First-principles data

Formula; System; Method; Remark; Result; observed
polar orthorhombic (Pca21) ZrO2 with Mg on 3.12% of the cation sites and compensating vacancies on 1.56% of the O sites; clamped to the polar phase's (111) plane at -2% biaxial strain, in its own lowest orientation, one quasi-random Zr31MgO63 cell; HSE06 on r2SCAN+rVV10 geometries; not checked against measurements; calculated band gap Eg (counting any defect levels) 5.17 eV; -
monoclinic P21/c HfO₂ with 6.25% cation-site In doping and 1.56% of O sites vacant for charge compensation; cell and ions relaxed to zero stress, single Hf₃₀In₂O₆₃ SQS cell; HSE06; not checked against measurements; calculated band gap Eg (counting any defect levels) 5.03 eV; -
ZrO₂ in space group Pca2₁ (No. 29); (101) thin film under -3% biaxial strain; HSE06 on r2SCAN+rVV10 geometries; not checked against measurements; calculated band gap Eg 5.51 eV; -
anatase TiO2 with 4 In for Ti and 2 O vacancies in 8 formula units; lowest arrangement found, stress-free, space group C2/m; DD-PBE0 on r2SCAN+rVV10 geometries; "not checked against measurements; the anatase cell is partly reconstructed"; calculated band gap Eg 5.37 eV; -
rutile TiO₂ with 2 In_Ti and 1 V_O per 12-f.u. cell; lowest-energy configuration found, zero stress, space group Pm; HSE06 on r2SCAN+rVV10 geometries; "not checked against measurements; the rutile cell can't hold a distortion that may lower it"; calculated band gap Eg 3.55 eV; -
SrTiO₃ in its perovskite form; (110) film coherently strained to BaSnO₃, space group Cc; DD-PBE0 on r2SCAN+rVV10 geometries; not checked against measurements; calculated band gap Eg 4.22 eV; -
wurtzite GaN with Zn on 8.33% of the cation sites and Zr on 8.33% of the cation sites; stress-free, one quasi-random Ga40Zn4Zr4N48 cell; HSE06; this method missed its lab check; calculated band gap Eg (counting any defect levels) 2.92 eV; -
antipolar orthorhombic (Pbca) Hf₀.₅Zr₀.₅O₂ doped with 3.12 cat.% Ca, charge-compensated by oxygen vacancies on 1.56% of the O sites; film constrained in plane to the (111) net of the polar phase, biaxially strained by -1%, own lowest-energy orientation, alloy modeled by one Zr₁₆Hf₁₅CaO₆₃ SQS; r2SCAN+rVV10; not checked against measurements; calculated band gap Eg (counting any defect levels) 4.29 eV; -
tetragonal (P42/nmc) phase of Hf₀.₅Zr₀.₅O₂ doped with B on 6.25% of cation sites, with 1.56% of the O sites vacant for charge compensation; cell and ions relaxed to zero stress, single Hf₁₅Zr₁₅B₂O₆₃ SQS cell; r2SCAN+rVV10; "not checked against measurements; the tetragonal cell is distorted, and is tetragonal only on average"; calculated band gap Eg (counting any defect levels) 4.38 eV; -
rock-salt Al₀.₆₇Sc₀.₃₃N with 6.25% Si substitution and 2.08% compensating cation vacancies (both per cation site); cell and ions relaxed to zero stress, single Al₂₈Sc₁₆Si₃N₄₈ SQS cell; HSE06 on r2SCAN+rVV10 geometries; this method missed its lab check; calculated band gap Eg (counting any defect levels) 2.54 eV; -
Ce-doped monoclinic HfO₂ (P21/c) with 12.5% of cation sites substituted; film constrained in plane to the (001) net of the polar phase, biaxially strained by 0%, own lowest-energy orientation, alloy modeled by one Hf₂₈Ce₄O₆₄ SQS; HSE06 on r2SCAN+rVV10 geometries; not checked against measurements; calculated band gap Eg (counting any defect levels) 4.05 eV; -
180° DW on (11-20) in wurtzite-type GaN; armchair polarity-inversion boundary at +1% biaxial strain across the c axis; r2SCAN+rVV10; "not checked against measurements; small changes of the gap are unreliable"; "calculated band gap Eg (of a single domain, on the supercell's k-mesh) 2.26 eV; calculated band gap Eg (with the walls, on the supercell's k-mesh) 2.24 eV; VBM position relative to the single-domain VBM 0.05 eV; CBM shift with respect to the single domain 0.03 eV"; -
rock salt GaN with In on 4.17% of the cation sites; stress-free, one quasi-random Ga46In2N48 cell; r2SCAN+rVV10; the same calculation in HSE06 missed its lab check; calculated band gap Eg (counting any defect levels) 1.14 eV; -
RP-phase Sr₃Ti₂O₇ co-doped with 2 La at the Sr site and 2 Al at the Ti site per 2 f.u.; lowest arrangement found, stress-free, space group Cmcm; HSE06 on r2SCAN+rVV10 geometries; not checked against measurements; calculated band gap Eg 4.61 eV; -
polar orthorhombic (Pca21) HfO2 with In on 6.25% of the cation sites and compensating vacancies on 1.56% of the O sites; (001) film at 0% biaxial strain, one quasi-random Hf30In2O63 cell; HSE06 on r2SCAN+rVV10 geometries; not checked against measurements; calculated band gap Eg (counting any defect levels) 5.08 eV; -
wurtzite AlN with Sc on 12.5% of the cation sites; stress-free, one quasi-random Al42Sc6N48 cell; PBEsol; the same calculation in HSE06 missed its lab check; calculated band gap Eg (counting any defect levels) 3.97 eV; -
perovskite CaTiO₃ with 3 Ti replaced by Sn in a supercell of 8 formula units; single SQS, zero stress, space group P1; r2SCAN+rVV10; not checked against measurements; calculated band gap Eg 2.97 eV; -
TiO₂ (anatase, 8 f.u.) with Bi on 1 of the Ti sites and 1 H in interstitial positions; relaxed to zero stress, lowest-energy configuration sampled, SG P1; DD-PBE0 on r2SCAN+rVV10 geometries; not checked against measurements; calculated band gap Eg 2.96 eV; -
a 5-layer stack of MoS2 in AbA BcB CbC BcB AbA stacking; sites lettered from the bottom, anions in capitals; HSE06 on r2SCAN+rVV10 geometries; not checked against measurements; calculated band gap Eg 1.51 eV; -
Pca2₁ HfO₂ with 6.25% Al on cation sites, compensated by vacancies on 1.56% of O sites; film constrained in plane to the (111) net of the polar phase, biaxially strained by +1%, own lowest-energy orientation, alloy modeled by one Hf₃₀Al₂O₆₃ SQS; HSE06 on r2SCAN+rVV10 geometries; not checked against measurements; calculated band gap Eg (counting any defect levels) 5.33 eV; -
orthorhombic perovskite terbium scandate; -; PBEsol; "this method missed its lab check; 4f levels left out"; calculated band gap Eg 4.51 eV; TbScO3 (Pnma): optical gap = 5.61 eV (extrapolated as a direct edge, at an unstated temperature, by spectroscopic ellipsometry, on a film)
polar orthorhombic (Pca21) ZrO2 with In on 6.25% of the cation sites and Nb on 6.25% of the cation sites; stress-free, one quasi-random Zr28In2Nb2O64 cell, uniform polarization reversal with oxygen crossing the cation planes, through Pbcm; HSE06 on r2SCAN+rVV10 geometries; -; calculated band gap Eg (at the transition state) 4.80 eV; -
Bernal-stacked bilayer BN in the parallel Ab Bc configuration; biaxial strain of +2%, stacking sequence read from the bottom up, capital letters denote anions; optB86b-vdW; not checked against measurements; calculated band gap Eg 4.34 eV; -
monoclinic polymorph of HfO₂ (P21/c) with 50% overall cation-site Zr occupancy built up by filling adjacent cation layers in turn parallel to the bc plane of the polar phase; fully relaxed Hf₁₆Zr₁₆O₆₄ supercell; r2SCAN; -; calculated band gap Eg (counting any defect levels) 4.18 eV; -